{"compound": "ZnSnSSe", "system": "2D form", "method": "HISS", "calculated width of the largest electronic gap close to EF [eV]": 2.751, "calculated ε(lowest unoccupied) − ε(highest occupied) [eV]": 2.751}
{"compound": "strontium lanthanum oxide (SrLaO4)", "space_group": "Cm, No. 8", "system": "(010) facet, 10.1 Å slab", "method": "DFT (r2SCAN)", "DOS within ~0.2 eV of EF [states/eV per atom]": 1.169}
{"compound": "Ruddlesden–Popper Mn2Ca3O7", "space_group": "Cmc21, No. 36", "system": "aluminum substituting for manganese, with 12.5% aluminum", "method": "DFT (r2SCAN)", "remark": "not the ground state", "a [Å]": 19.29, "unit-cell parameter b [Å]": 5.240, "lattice parameter c [Å]": 5.238, "average of the 6 shortest interatomic distances from the doping site [Å]": 1.892, "change in average atomic volume [%]": -0.346}
{"compound": "ZrAg4", "space_group": "I4/m", "system": "(110) surface, 18.5 Å film", "method": "DFT (r2SCAN)", "DOS within ~0.2 eV of EF [states/eV per atom]": 0.350}
{"compound": "iron indium selenide (FeIn2Se4)", "space_group": "I-42m, No. 121", "method": "DFT (PBEsol)", "net magnetization [μ_B/atom]": 0.57}
{"compound": "calcium cadmium arsenide (Ca2CdAs2)", "space_group": "Cmc21, No. 36", "system": "(110) facet, 12.4 Å slab", "method": "DFT (r2SCAN)", "calculated minimum vertical band gap [eV]": 1.019, "observed": "bulk Ca2CdAs2 (Cmc21): band gap 1.0 eV (UV/vis absorption)"}
{"compound": "manganese ruthenium iridium germanide (MnRuIrGe)", "space_group": "F-43m, No. 216", "system": "(110) facet, 8.5 Å slab", "method": "DFT (r2SCAN)", "nearest-neighbor distance averaged over all atoms [Å]": 2.533, "extent of the slab's atomic coordinates along the surface normal [Å]": 6.736, "shortest interatomic contact [Å]": 2.466}
{"compound": "Ag-Cu-Al compound AgCuAl4", "space_group": "P3m1, No. 156", "method": "EAM (force field)", "elastic tensor component C44 [GPa]": 30.05, "νH": 0.348, "vL (polycrystal) [km/s]": 5.345, "vt (polycrystal) [km/s]": 2.583, "θD^el [K]": 343.2}
{"compound": "BiPt2SbAs2", "space_group": "P21, No. 4", "method": "SevenNet-l3i5 (machine-learned potential)", "mean atomic volume [Å³ per atom]": 21.7}
{"compound": "12H-CdI2", "space_group": "P-3m1, No. 164", "system": "2D form, 2 layers thick", "method": "vdW-DF-cx", "electron affinity (EA) [eV]": 4.06}
{"compound": "Fe5Si3", "space_group": "Im-3m", "method": "hybrid DFT (HSE06)", "DOS within ~0.4 eV of EF [states/eV per atom]": 0.260, "spin polarisation near the Fermi level [%]": 66.35, "maximum spin magnetic moment on a single atom [μB]": 3.271, "observed": "Fe5Si3 (D8_8 (Mn5Si3 type), P63/mcm): ordered moment 1.55 μB (for Fe, 0 K, 6g site)"}
{"compound": "Mg2MnGaN4", "space_group": "Pmn21", "method": "hybrid DFT (HSE06)", "calculated width of the largest electronic gap close to EF [eV]": 1.600, "calculated ε(lowest unoccupied) − ε(highest occupied) [eV]": 1.600, "maximum spin magnetic moment on a single atom [μB]": 1.897}
{"compound": "TiSiO4", "system": "(010) surface slab, about 9 Å thick, orientation given in the ordered crystal's axes, with sulfur in place of the outermost oxygen", "method": "DFT (r2SCAN)", "electron affinity (EA) [eV]": 5.92}
{"compound": "Ta-Pd-Zn compound Ta2Pd9Zn", "space_group": "P4/mmm, No. 123", "method": "DFT (r2SCAN)", "a [Å]": 3.918, "lattice parameter c [Å]": 11.73}
{"compound": "Zr4HF3", "space_group": "I-42m, No. 121", "method": "DFT (PBEsol)", "DOS within ~0.4 eV of EF [states/eV per atom]": 0.617}
{"compound": "double perovskite OsScCa2O6", "system": "(010) facet, 8.4 Å slab", "method": "hybrid DFT (HSE06)", "remark": "not the ground state", "surface energy σ [J/m2]": 1.51}